We ran PBEsol on SrHgN (P42/mmc) and found that its volume is 21.3 Å³ per atom.
We ran PBE on MnGa (Pm-3m) and found that its volume is 12.9 Å³ per atom.
As measured, Co (Fm-3m) has a volume of 11.13 Å³/atom (diffraction). When dhcp Co (P63/mmc) is calculated with PBEsol, the volume is 10.4 Å³ per atom.
We ran r²SCAN on KCa4AsO3 (P-6m2) and found that its volume is 24.0 Å³ per atom.
We ran LDA on Al2NAs (R3m) and found that its volume is 15.5 Å³ per atom.
We ran PET-MAD-S 1.6 (machine-learned potential) on CsCl-type RuSi (Pm-3m) (-3% uniaxial strain along [110]) and found that its volume is 12.2 Å³ per atom.
We ran r²SCAN on Zr2V2WMo (C2/m) and found that its volume is 17.4 Å³ per atom.
We ran PBEsol on Ni3PtSiGe3 (Pm) (biaxially strained by -2.4% in the (001) plane) and found that its volume is 13.4 Å³ per atom.